First-principles data

Task: estimate the DFT-r2SCAN result for Ag2Au3Sc5O10 (C2/m).
Answer: Young's modulus 119 GPa

Task: estimate the DFT-r2SCAN result for B2 zirconium cobalt (Pm-3m, #221).
Answer: shear modulus 67 GPa and Young's modulus 173 GPa
Experiment gives ZrCo (Pm-3m) a shear modulus of 49.2 GPa (polycrystal, 296 K, ultrasonic) and a Young's modulus of 132 GPa (polycrystal, 296 K, ultrasonic).

Q: What does a learned potential, harmonic, on a structure that the potential relaxed and DFT didn't give for Pd6Lu7 (Pmm2, #25)?
A: The lowest optical phonon at Γ (negative if imaginary) by a learned potential is 4 cm⁻¹, the highest phonon at Γ without the LO shift by a learned potential is 143 cm⁻¹, the lowest phonon among the waves that double the cell (negative if imaginary) by a learned potential is -5 cm⁻¹ and the top of the phonon spectrum by a learned potential is 143 cm⁻¹.

Q: What does DFT-r2SCAN give for Al2Ga4MnTa (P4/nmm, #129)?
A: The volume is 16.6 Å³/atom.

Q: What does DFT-r2SCAN give for a (010)-oriented Cd7Mg16Bi2Te23 surface (P1, #1) (remark: may be polar)?
A: The surface energy is 0.31 J/m2.

Q: What does r2SCAN+rVV10 give for In3Pt2 (P-3m1, #164)?
A: The shear modulus is 49 GPa and the Young's modulus is 131 GPa.

Q: What does DFT-r2SCAN give for Au7Hg (I4/mmm)?
A: The volume is 18.0 Å³/atom.

Task: estimate the DFT-r2SCAN result for SnIrPa (F-43m, #216).
Answer: magnetic moment 0.00 μB/atom

Q: What does DFT-HSE06 give for TmLuO4 (P-1, #2) (remark: 4f levels left out)?
A: The calculated least direct gap is 5.52 eV.

Task: estimate the DFT-r2SCAN result for ZrKO2 (R-3m, #166).
Answer: magnetic moment 0.00 μB/atom

Task: estimate the DFT-r2SCAN result for Sr3Li4Si2N6 (C2/m, #12).
Answer: density 3.91 g/cm³ and cohesive energy 4.39 eV/atom

Task: estimate the DFT-r2SCAN result for CsAlGeO4 (Pma2).
Answer: magnetic moment 0.00 μB/atom

Q: What does DFT-r2SCAN give for a (0001)-oriented Zr2SrN3 surface (P-3m1, #164)?
A: The work function is 3.20 eV.

Q: What does an estimate of Ce³⁺'s light (PBEsol ΔSCF and a learned potential's force constants) give for LaMgAlSiN4 (I-4)?
A: The estimated Stokes shift of Ce³⁺ is 0.14 eV and the estimated width of each of Ce³⁺'s two emission bands at 300 K is 154 meV.

Task: estimate the DFT-r2SCAN result for LaCo8NiSi4 (I4/mcm).
Answer: density 7.49 g/cm³, energy above competing phases 7 meV/atom, cohesive energy 5.05 eV/atom and states at Fermi level 0.45 per eV per atom

Task: estimate the r2SCAN+rVV10 result for the (011) surface of (C3AsN3BrF7)(C3AsN3F8)3 (P1).
Answer: surface energy 0.11 J/m2